Computed values

Task: estimate the PET-OMat-S (machine-learned potential) result for B2AsP in R3m, #160 (1:1 superlattice).
Answer: atomic volume 12.9 Å^3/atom

Task: estimate the HSE06 result for HfGeSe4 in I41/a.
Answer: atomic volume 22.6 Å^3/atom

Q: What does PBEsol give for rhombohedral LaFeO3 in R-3c, #167 (remark: doubtful)?
A: The ΔH_f is -2.48 eV atom⁻¹.
In the lab, LaFeO3 (Pnma) shows a formation enthalpy of -1374 kJ/mol (298 K).

Q: What does MS1 give for Ti3V3C4Si2 in P3m1 (on the lattice of Ti3Ta3C4Si2)?
A: The density of electronic states g(E) within roughly 0.4 eV on either side of the Fermi level is 0.467 states/eV per atom.

Q: What does PBEsol give for Cs3As in Fm-3m, #225?
A: The softest optical mode frequency at q = 0 (negative if unstable) is 46.16 cm-1.

Q: What does HISS give for TiCoSi in P-62m (+2.4% uniaxial strain along [11-20])?
A: The density of electronic states g(E) within roughly 0.2 eV on either side of the Fermi level is 0.360 states/eV per atom, the strain energy per atom is 6.841 meV per atom and the σ_uniaxial (tensile > 0) is 7.196 GPa.

Task: estimate the HISS result for Zr2TaNbGe2 in Immm, #71 (+1.5% (001) biaxial strain).
Answer: atomic volume 18.8 Å^3/atom

Q: What does r2SCAN give for Heusler Co2MnSb (pressurized to 6 GPa) (remark: without LO-TO splitting)?
A: The highest-frequency Γ mode without LO–TO splitting is 256 cm-1.